r2SCAN+D3(BJ)-ATM run on AlBNP (space group P3m1, #156) finished: cell volume per atom = 11.4 A^3/atom
PET-MAD-S 1.6 (machine-learned potential) run on In7GaP4As4 (space group Pmm2), -0.8% biaxial strain in the (001) plane finished: cell volume per atom = 26.1 A^3/atom
PET-OMAD-S (machine-learned potential) run on Al₂InSb₃ (space group Imm2, #44) finished: cell volume per atom = 30.8 A^3/atom
PBE+D3(BJ) run on cubic lanthanum dihydride finished: cell volume per atom = 14.6 A^3/atom; vs measured: volume 15.17 Å³/atom (diffraction)
DFT-PBEsol run on Heusler MnCo2Si (space group Fm-3m), at 7.5 GPa finished: cell volume per atom = 10.4 A^3/atom; vs measured: MnCo2Si (Fm-3m) at ambient pressure: volume 11.09 Å³/atom (diffraction)
PET-MAD-S 1.6+D3(BJ) (machine-learned potential) run on Rb2CsScF6 (space group I4/m) finished: cell volume per atom = 20.0 A^3/atom
DFT-PBE run on Ni₅Sc (space group P6/mmm, #191) finished: cell volume per atom = 12.9 A^3/atom; vs measured: volume 12.34 Å³/atom (diffraction)
DFT-PBEsol run on ordered Si₀.₅Ge₀.₅O₂ (space group I4₁md, #109), -2% uniaxial deformation along [001] finished: cell volume per atom = 8.6 A^3/atom
DFT-PBEsol run on AuInS₃ (space group Cc, #9), -1.5% (001) biaxial strain finished: cell volume per atom = 22.6 A^3/atom
WC run on tetragonal germanium dioxide, 4 GPa finished: cell volume per atom = 9.5 A^3/atom; vs measured: GeO2 (P42/mnm) at ambient pressure: volume 9.22 Å³/atom (diffraction)
DFT-r2SCAN run on TlAgSe₂ (space group I-4m2, #119) finished: cell volume per atom = 25.3 A^3/atom; vs measured: TlAgSe2 (P-31m): volume 28.01 Å³/atom (diffraction)
DFT-PBEsol run on H₄CuO₂Cl₂ (space group C2/m, #12) (remark: not the ground state) finished: cell volume per atom = 12.6 A^3/atom; vs measured: H4CuO2Cl2 (Pmna): volume 12.48 Å³/atom (diffraction)